Within MACE-MPA-0 (machine-learned potential), r-TiAl2 (under biaxial strain of -0.8% in the (100) plane) is found to have a volume of 15.6 Å³/atom. Experiment gives unstrained TiAl2 (Cmmm) a volume of 16.09 Å³/atom (diffraction). Within rev-vdW-DF2, GaSCl in No. 38 (under biaxial strain of +1.5% in the (001) plane) is found to have a mean electron mass of 0.31 m_e. SnPb3 in No. 59 (in the GePb3 lattice) was studied in PBEsol, where its density of states within about 0.2 eV of the Fermi level equals 0.197 states/eV per atom. Lu2Cu2SrPbS6 in No. 38 (under uniaxial strain of +1.5% in the [100] direction) was studied in HISS, where its computed smallest direct gap equals 3.119 eV and its hole mass (harmonic mean over directions) equals 1.342 m_e. Within r2SCAN, MgAl2P2 in P63/mmc is found to have a bulk modulus of 78 GPa. Within r2SCAN, Cr8Ir in No. 139 (under uniaxial strain of +1.5% in the [001] direction) is found to have a lattice constant a of 8.558 Å, a lattice constant c of 2.885 Å, a density of 9.561 g/cm³, a mean distance to the nearest neighbour of 2.403 Å, a shortest distance from Ir to its first shell of neighbours of 2.568 Å and a longest distance from Ir to its first shell of neighbours of 2.885 Å. Within BEEF-vdW, Mn3Pd4In in No. 139 (under an applied pressure of 2 GPa) (remark: not the ground state; doubtful: it relaxed to a cell whose proportions differ from the given one's by over 8%) is found to have a volume of 16.0 Å³/atom. Cs2NiF4 in No. 139 was studied in MACE-MPA-0 (machine-learned potential), where its shear modulus (Hill average) equals 17.46 GPa, its Young's modulus (Hill average) equals 45.04 GPa, its highest zone-centre vibration of the computed cell equals 379.6 cm⁻¹, its Poisson's ratio (Hill average) equals 0.290, its longitudinal speed of sound in a polycrystal equals 3.496 km/s and its transverse speed of sound in a polycrystal equals 1.902 km/s. Within rMS-RPBEl, CoTaMo4 in No. 65 (in the TiTaMo4 lattice) is found to have a net moment of 0.36 μB/atom. Within rev-vdW-DF2, AgO2F in No. 20 is found to have a volume of 13.1 Å³/atom. Within QSGW, SrPbTe2 in No. 123 is found to have a computed smallest direct gap of 1.797 eV. YHf2Al4 in No. 139 was studied in SOGGA, where its energy of formation equals -0.39 eV/atom. Bi2Sb4SeTe8 in Cm (+1.2% biaxial strain in the (001) plane) was studied in MACE-MPA-0+D3(BJ) (machine-learned potential), where its energy relative to the unstrained cell equals 1.452 meV/atom and its mean in-plane stress, positive in tension equals 0.598 GPa. Within LAK, Ga2S2Te in No. 109 (under uniaxial strain of +0.5% in the [100] direction) (remark: doubtful: the cell may not be fully relaxed) is found to have a mean electron mass of 0.44 m_e. Within PBEsol, Ca4Ni4Al in No. 12 (remark: without LO-TO splitting) is found to have a top optical phonon of 336 cm-1. MnPtS2 in No. 166 (AFM, alternating (11-20) planes) was studied in mBEEF (remark: doubtful: it includes the strain energy of another functional's geometry), where its energy relative to the ferromagnetic start equals 188.1 meV per Mn atom. Sb2O5 in No. 15 was studied in PBEsol, where its energy of formation equals -1.26 eV/atom. In the lab, Sb2O5 (C2/c) shows a formation enthalpy of -232 kcal/mol (298 K). Within MVS, Cs2InCrI6 in No. 225 (remark: not the ground state) is found to have a net moment of 0.30 μB/atom. Sr2SnO4 in No. 138 (ε = +1% along [001], all other strain components zero) was studied in PBEsol, where its onset of strong absorption (10 per μm) equals 3.970 eV, its reflectance at 589 nm equals 12.66 %, its refractive index at 589 nm equals 2.105, its extinction coefficient at 589 nm equals 0.000, its refractive index at 193 nm equals 2.255 and its extinction coefficient at 193 nm equals 0.946. Within r2SCAN, Ba2ScRuO6 in Fm-3m (remark: not the ground state) is found to have a volume of 13.5 Å³/atom. Bi3SbSe2Te4 in No. 6 (under biaxial strain of -1% in the (010) plane) was studied in TM, where its computed band gap equals 0.23 eV. Within r2SCAN, LiZn2GaS4 in I-42m (-1.6% biaxial strain in the (100) plane) is found to have an energy relative to the unstrained cell of 2.758 meV/atom and a mean in-plane stress, positive in tension of -1.404 GPa. Within r²SCAN+rVV10, SiTe in No. 36 (under uniaxial strain of +0.75% in the [001] direction) (remark: doubtful: two programs disagree under rev-vdW-DF2) is found to have a lattice constant b of 14.69 Å. ScSn2TaO6 in Fm-3m was studied in PBEsol, where its lowest optical phonon at the zone centre (negative if imaginary) equals -184.3 cm⁻¹, its mean electronic relative permittivity equals 7.852, its long-wavelength refractive index (mean over directions) equals 2.802 and its birefringence (extraordinary less ordinary index) equals 0.000.